Compound, Space group, Case, expt., Functional, Volume per atom [Å³ per atom]
CaCu3Ti4O12, Im-3, -, volume 10.15 Å³/atom (diffraction), DFT (r2SCAN), 10.1
YTi0.75V0.25O3, Pnma, random alloy, -, r²SCAN+U, 11.6